{"formula": "rock-salt magnesium oxide", "xc": "PBE0", "calculated widest gap near the Fermi level [eV]": 7.594, "calculated gap between filled and empty levels [eV]": 7.594, "observed": "band gap 7.8 eV (magnesia)"}
{"formula": "rhombohedral NaLiClBr", "sg": "R3m", "xc": "HSE06@PBE", "calculated widest gap near the Fermi level [eV]": 5.597, "calculated gap between filled and empty levels [eV]": 5.597}
{"formula": "monoclinic Zn3Al2SnO8", "sg": "Cm", "xc": "PBE0@PBE", "calculated widest gap near the Fermi level [eV]": 4.429, "calculated gap between filled and empty levels [eV]": 4.429}
{"formula": "triclinic In2Al5AsSb6", "sg": "P1", "case": "point defect Ga_Al (site 4 of 5), 1 in 10", "xc": "r2SCANh", "calculated widest gap near the Fermi level [eV]": 1.427, "calculated gap between filled and empty levels [eV]": 1.427}
{"formula": "AcCl3", "sg": "P63/m", "case": "Sr substituting for Ac, 25% Sr", "xc": "DFT (PBEsol)", "calculated widest gap near the Fermi level [eV]": 5.085, "calculated gap between filled and empty levels [eV]": 0.000}
{"formula": "hexagonal ordered Ge1.5Si1.5N4", "sg": "P-6", "case": "point defect V_Si[0], 28-atom cell", "xc": "DFT (PBEsol)", "remark": "doubtful: the moment doesn't fit the electron count, so bands are partly filled on this k-mesh", "calculated widest gap near the Fermi level [eV]": 2.368, "calculated gap between filled and empty levels [eV]": 0.000}
{"formula": "orthorhombic Ba2SnTiO6", "sg": "Amm2", "case": "point defect As_O (next to 1 Ti), 1 in 18", "xc": "DFT (PBEsol)", "calculated widest gap near the Fermi level [eV]": 0.674, "calculated gap between filled and empty levels [eV]": 0.000}
{"formula": "monoclinic ordered Ge0.25Si0.75O2", "sg": "C2/m", "xc": "HSE06@PBE", "calculated widest gap near the Fermi level [eV]": 5.918, "calculated gap between filled and empty levels [eV]": 5.918}
{"formula": "trigonal ordered Ge0.25Si0.75", "sg": "P3m1", "case": "point defect Ge_Si[0] (site 6 of 9), 36-atom cell", "xc": "HSE06@PBE", "calculated widest gap near the Fermi level [eV]": 0.730, "calculated gap between filled and empty levels [eV]": 0.730}
{"formula": "tetragonal ordered Mg0.5Zn0.5O", "sg": "P4/mmm", "case": "point defect F_O (next to 4 Mg and 2 Zn), 1 in 16", "xc": "PW91", "calculated widest gap near the Fermi level [eV]": 1.354, "calculated gap between filled and empty levels [eV]": 0.000, "observed": "Mg0.5Zn0.5O (alloy): band gap 4.5 eV (film)"}
{"formula": "SnSSe", "sg": "P-3m1", "xc": "hybrid DFT (HSE06)", "calculated widest gap near the Fermi level [eV]": 1.475, "calculated gap between filled and empty levels [eV]": 1.475, "observed": "SnSSe (alloy, P-3m1): band gap 1.59 eV (nanostructure, diffuse reflectance)"}
{"formula": "CdZn4S4Se", "sg": "Imm2", "xc": "DFT (r2SCAN)", "calculated widest gap near the Fermi level [eV]": 1.852, "calculated gap between filled and empty levels [eV]": 1.852}